First-principles data

compound & symmetry & system & expt. & method & calculated band gap E$_g$ [eV] \\
\hline
GaTa & Pmmn & on the lattice of TiTa & - & DFT (PBEsol) & 0.00 \\
zincblende boron phosphide & - & +1.5% biaxial strain in the (001) plane & unstrained BP (F-43m): band gap = 2.1 eV & GW (G0W0 from PBE) & 1.62 \\